Computed values

GGA-PBEsol predicts that cesium diuranate [#12] ((001) biaxial strain, ε = +0.75%) (remark: without LO-TO splitting) has a highest phonon wavenumber at q = 0 (without LO–TO splitting) of 763 1/cm.
Measurements on CO2 (alpha-CO2 (cubic), Pa-3) find a highest zone-centre phonon of 2344 cm⁻¹ (film, 65 K, infrared transmission spectroscopy). PET-MAD-S 1.6+D3(BJ) (machine-learned potential) gives carbon dioxide [#62] (remark: without LO-TO splitting) a highest phonon wavenumber at q = 0 (without LO–TO splitting) of 2330 1/cm.
MACE-MPA-0 (machine-learned potential) gives Zr$_{12}$Cu$_3$Ni [#139] (remark: without LO-TO splitting) a highest phonon wavenumber at q = 0 (without LO–TO splitting) of 170 1/cm.
GGA-PBEsol gives ordered HgS$_{0.25}$Te$_{0.75}$ [#215] (remark: without LO-TO splitting) a highest phonon wavenumber at q = 0 (without LO–TO splitting) of 218 1/cm.
PET-OMat-S (machine-learned potential) gives InGa$_6$Sb$_7$ [#160] (remark: without LO-TO splitting) a highest phonon wavenumber at q = 0 (without LO–TO splitting) of 212 1/cm.
PET-OMat-S (machine-learned potential) predicts that Ce4Pt3Au [Pmm2] (remark: without LO-TO splitting) has a highest phonon wavenumber at q = 0 (without LO–TO splitting) of 135 1/cm.
HSE12s gives FePdAl$_2$ [#123] (remark: without LO-TO splitting) a highest phonon wavenumber at q = 0 (without LO–TO splitting) of 436 1/cm.
PET-OMat-S (machine-learned potential) gives Rh4Ni [R-3m] (remark: without LO-TO splitting) a highest phonon wavenumber at q = 0 (without LO–TO splitting) of 253 1/cm.
PET-OMat-S (machine-learned potential) predicts that NaZnBiSb [#139] (remark: without LO-TO splitting) has a highest phonon wavenumber at q = 0 (without LO–TO splitting) of 159 1/cm.
LDA gives hexagonal potassium bismuthide [#194] (under an applied pressure of 4 GPa) (remark: without LO-TO splitting) a highest phonon wavenumber at q = 0 (without LO–TO splitting) of 176 1/cm.
SevenNet-0 (machine-learned potential) predicts that LaAg2SbO2Se2 [P4mm] (remark: without LO-TO splitting) has a highest phonon wavenumber at q = 0 (without LO–TO splitting) of 400 1/cm.
rVV10 predicts that MnPt$_2$PdCo$_2$ [#99] (remark: without LO-TO splitting) has a highest phonon wavenumber at q = 0 (without LO–TO splitting) of 242 1/cm.